We ran DFT-LDA on BAlAsSb (space group R3m) and found that its average DOS within approximately ±0.2 eV of the Fermi level is 0.190 states/eV per atom and its average v_F is 4.464 10⁵ m/s.

We ran GW (G₀W₀@PBE) on tetragonal SiC3 (space group P-4m2) and found that its computed VBM–CBM gap is 2.2 eV.

We ran MACE-MPA-0 (machine-learned potential) on tetragonal Mg2Sn3O5 (space group I-4m2) and found that its E_form is -1.7 eV atom⁻¹.

When epsilon-GaSe is calculated with PBE+D3(BJ), the computed lowest direct band-gap energy E_dir is 0.772 eV. When GaSe (P-6m2) is measured, the smallest direct gap is 2.13 eV (10 K, quoted from Cingolani 1988).

When ZrTaSiGe (space group Pmm2) is calculated with DFT (PBE), the average DOS within approximately ±0.2 eV of the Fermi level is 0.452 states/eV per atom.

We ran r2SCAN meta-GGA on trigonal AsAlN2 (space group P3m1) (in the InAlN2 lattice) and found that its average DOS within approximately ±0.2 eV of the Fermi level is 0.237 states/eV per atom.

We ran PBE+D3(BJ) on rhombohedral In3GaO6 (space group R3) ([0001], [11-20] shear strain component = +3.38%) and found that its computed VBM–CBM gap is 1.1 eV.

When tetragonal Ag2MnSnS4 (space group I-42m) (under biaxial strain of -1% in the (001) plane) is calculated with DFT (PBEsol), the net spin moment is 0.6 μ_B/atom.

We ran DFT (PBEsol) on LaFeO3 (space group R-3c) (no spin) and found that its volume per atom is 11 Å³ per atom. When LaFeO3 (Pnma) is measured, the volume is 12.14 Å³/atom (275 K, diffraction).

We ran WC on Li2CuTeS3I (space group Cm) and found that its computed VBM–CBM gap is 1.1 eV.

When monoclinic Ti2P3I3 (space group Pm) is calculated with r²SCAN+D3(BJ), the average distance from the Ti site to the atoms in its nearest-neighbour shell is 2.504 Å.

We ran DFT (PBEsol) on Ta2W3CN4 (space group P-6m2) (+1% biaxial strain in the (11-20) plane) and found that its computed VBM–CBM gap is 0.0 eV.

We ran DFT-LDA on monoclinic La2GaAlS6 (space group C2/m) and found that its theoretical density is 4.705 g/cc, its nearest-neighbor distance averaged over all atoms is 2.465 Å, its unit-cell parameter a is 11.34 Å, its lattice parameter b is 6.448 Å, its c lattice constant is 6.728 Å and its β angle of the conventional unit cell is 125.6 °.

We ran DFT (PBEsol) on tetragonal Hf2TiSiO8 (space group I-4m2) (uniaxial strain ∥ [110]: +2.4%) (remark: doubtful) and found that its shortest Hf–neighbor distance in the first coordination shell is 2.073 Å.

When rock-salt VC is calculated with GFN1-xTB (tight binding) (remark: without LO-TO splitting), the maximum zone-center phonon frequency (no LO-TO splitting) is 434 cm^-1.

We ran WC on orthorhombic Ta2Mo3Co3 (space group Amm2) and found that its average DOS within approximately ±0.2 eV of the Fermi level is 1.272 states/eV per atom.